Sr2YRuO6 (R-3) was studied in DFT (LDA), where its net moment equals 0.29 μB/atom.

Ba2NbRuO6 (Fm-3m) was studied in DFT-PBE, where its net moment equals 0.10 μB/atom.

B2 PdMn (Pm-3m, No. 221) (biaxially strained by +1.5% in the (110) plane) was studied in DFT-PBE, where its net moment equals 0.00 μB/atom.

Within DFT (LDA), AgCrSe2 (R3m) (+1% biaxial strain in the (0001) plane) is found to have a net moment of 0.75 μB/atom. Measurements on unstrained AgCrSe2 (hexagonal delafossite-type, polar R3m) find a saturation moment per atom of 0.7 μB (single crystal, in a saturating field, pulsed-field magnetization).

manganous sulfide (I-4m2, No. 119) was studied in DFT-PBE, where its net moment equals 0.00 μB/atom.

V6Ir7Ga8Al8 (I4mm, No. 107) was studied in DFT-PBE, where its net moment equals 0.28 μB/atom.

Y3Co6NiC2 (P6_3/mmc, No. 194) was studied in DFT-PBE, where its net moment equals 0.00 μB/atom.

ordered Ta0.5Nb0.5Co2 (F-43m, No. 216) (uniaxial strain ε = +1% along [001]) was studied in DFT-PBEsol, where its net moment equals 0.13 μB/atom.

Within DFT-PBE, Fe2Co2BC (Pm, No. 6) is found to have a net moment of 0.75 μB/atom.

Within WC, MnFeCo3Ni3 (P4mm, No. 99) (with the lattice vectors of MnFePd3Ni3) is found to have a net moment of 1.70 μB/atom.

Within PBE+U, nickelous carbonate (R-3c, No. 167) (remark: not the ground state) is found to have a net moment of 0.40 μB/atom.

Within DFT-PBE, ordered W0.75Mo0.25Fe2 (P3m1, No. 156) (remark: doubtful) is found to have a net moment of 0.40 μB/atom.

VTaO2Se2 (Cmmm, No. 65) was studied in BLYP, where its net moment equals 0.00 μB/atom.

Fe4Co (I4/mmm, No. 139) was studied in revPBE, where its net moment equals 2.33 μB/atom.

BaMn2Sb2 (I4/mmm) was studied in SCAN (remark: not the ground state), where its net moment equals 1.65 μB/atom.

Within DFT-PBEsol, sodium chromium oxide (C2/m, No. 12) (+3% axial strain along [001] at fixed cross-section) is found to have a net moment of 0.00 μB/atom.

Within optB88-vdW, L12 Ni3Fe is found to have a net moment of 1.18 μB/atom. Experiment gives it a saturation moment per atom of 1.2 μB (Cu3Au type, ordered, approximate).

FeCoO2 (P3m1, No. 156) (uniaxial strain ε = +0.75% along [0001]) was studied in DFT-PBEsol, where its net moment equals 1.75 μB/atom.

Within WC, PdNi (R-3m, No. 166) (uniaxial strain ε = -0.5% along [11-20]) is found to have a net moment of 0.51 μB/atom.

Within DFT-r2SCAN, Ca2YMn3O7 (Pmmm, No. 47) is found to have a net moment of 0.95 μB/atom.

CaCu5-type LaCo5 (P6/mmm, No. 191) (biaxially strained by -0.8% in the (11-20) plane) was studied in DFT-PBEsol, where its net moment equals 1.12 μB/atom. In the lab, unstrained LaCo5 (P6/mmm) shows a saturation moment per atom of 1.22 μB.

W2CoGa (Fm-3m, No. 225) (with the lattice vectors of Fe2CoGa) was studied in DFT-PBE (remark: doubtful), where its net moment equals 0.26 μB/atom.

Cs2CuF6 (Fm-3m) was studied in vdW-DF-cx, where its net moment equals 0.11 μB/atom.

Within PBE+U, Ca2Cu2CrO5 (Cmmm, No. 65) is found to have a net moment of 0.00 μB/atom.